Computed values

r2SCAN+D3(BJ)-ATM predicts that a nanosheet of Sb2Se3 (Pnma) (4-layer) has an ionization potential of 5.15 eV. When Sb2Se3 (orthorhombic, Pbnm setting, Pnma) is measured, the ionisation energy is 5.13 eV ((100) face, XPS valence band edge and secondary electron cut-off).